* In2Al4N5P (space group P3m1): r2SCAN (remark: without LO-TO splitting) top optical phonon 808 cm-1
* zinc-blende GaSb (space group F-43m): vdW-DF3-opt2 (remark: without LO-TO splitting) top optical phonon 213 cm-1; vs experimental value: highest zone-centre phonon = 226 cm⁻¹ (by Raman scattering, on a bulk sample)
* BaSi2 (space group P4_332), (111) plane strained biaxially by +2%, remaining dimensions unchanged: r2SCAN (remark: without LO-TO splitting) top optical phonon 331 cm-1; vs experimental value: BaSi2 (orthorhombic, Pnma): highest zone-centre phonon = 486 cm⁻¹ (film, Raman microscopy)
* Mg4CdZnO6 (space group P2/m): PET-MAD-S 1.6 (machine-learned potential) (remark: without LO-TO splitting) top optical phonon 623 cm-1
* ScCuS2 (space group P3m1): HSE06 (remark: without LO-TO splitting) top optical phonon 369 cm-1
* Mn2P (space group P4/nmm): HSE06 (remark: not the ground state; doubtful; without LO-TO splitting) top optical phonon 290 cm-1
* Ge7Si3 (space group R3m): Tersoff (force field) (remark: without LO-TO splitting) top optical phonon 499 cm-1
* ordered Mg0.5Hg0.5Te (space group P3m1): LDA+SOC (remark: without LO-TO splitting) top optical phonon 267 cm-1